Q: What does PET-MAD-S 1.6+D3(BJ) (machine-learned potential) give for coloradoite (HgTe) (remark: without LO-TO splitting)?
A: The highest optical phonon frequency at Γ is 104 cm⁻¹.
Experiment gives HgTe (zinc blende, F-43m) a highest zone-centre phonon of 116 cm⁻¹ (film, 1.5 K, resonant Raman scattering).

Q: What does LDA give for ZrTe₂ in R-3m, rhombohedral ((0001) biaxial strain, ε∥ = +1%, ε⊥ = 0) (remark: without LO-TO splitting)?
A: The highest optical phonon frequency at Γ is 213 cm⁻¹.

Q: What does rVV10 give for SiSSe in C2/m (-3% biaxial strain in the (001) plane) (remark: without LO-TO splitting)?
A: The highest optical phonon frequency at Γ is 553 cm⁻¹.

Task: estimate the PBEsol result for Rb₂GeF₂Cl₄ in I4/mmm, tetragonal (same cell size and shape as Cs₂GeF₂Cl₄) (remark: without LO-TO splitting).
Answer: highest optical phonon frequency at Γ 573 cm⁻¹

Q: What does PBE0+SOC give for Zn₂ZrTiO₆ in R3, rhombohedral (remark: without LO-TO splitting)?
A: The highest optical phonon frequency at Γ is 774 cm⁻¹.

Task: estimate the r2SCAN result for KGaSe2 in C2/c (+1.6% biaxial strain in the (001) plane) (remark: without LO-TO splitting).
Answer: highest optical phonon frequency at Γ 285 cm⁻¹

Q: What does PBEsol give for Zn₅S₃Se₂ in R-3m, rhombohedral (remark: without LO-TO splitting)?
A: The highest optical phonon frequency at Γ is 282 cm⁻¹.

Task: estimate the r2SCAN result for NiTi in P21/m (+3.6% shear strain between [100] and [010]) (remark: without LO-TO splitting).
Answer: highest optical phonon frequency at Γ 262 cm⁻¹

Task: estimate the HSE06 result for ZrZnGa2 in P4/mmm (remark: without LO-TO splitting).
Answer: highest optical phonon frequency at Γ 240 cm⁻¹

Q: What does PBEsol give for Fr₂MgH₄ in I4/mmm, tetragonal (remark: without LO-TO splitting)?
A: The highest optical phonon frequency at Γ is 1039 cm⁻¹.

Q: What does MACE-MPA-0 (machine-learned potential) give for HfCoP in P-62m, hexagonal (remark: without LO-TO splitting)?
A: The highest optical phonon frequency at Γ is 355 cm⁻¹.

Task: estimate the HSE06 result for Ti2ZrNi4Sb4 in I-42m (+4.5% shear strain between [100] and [001]) (remark: without LO-TO splitting).
Answer: highest optical phonon frequency at Γ 279 cm⁻¹

Task: estimate the HSE06 result for Mg₃Nb₂O₈ in C2/m, monoclinic (remark: without LO-TO splitting).
Answer: highest optical phonon frequency at Γ 874 cm⁻¹

Task: estimate the rVV10 result for ZrVSe₂Te₂ in P3m1, trigonal (remark: without LO-TO splitting).
Answer: highest optical phonon frequency at Γ 244 cm⁻¹

Task: estimate the r2SCAN result for AgAuAl2O4 in P-6m2 (+2% uniaxial strain along [0001]) (remark: without LO-TO splitting).
Answer: highest optical phonon frequency at Γ 785 cm⁻¹

Q: What does PBEsol give for stannite Cu2CdSiTe4 in I-42m (remark: without LO-TO splitting)?
A: The highest optical phonon frequency at Γ is 349 cm⁻¹.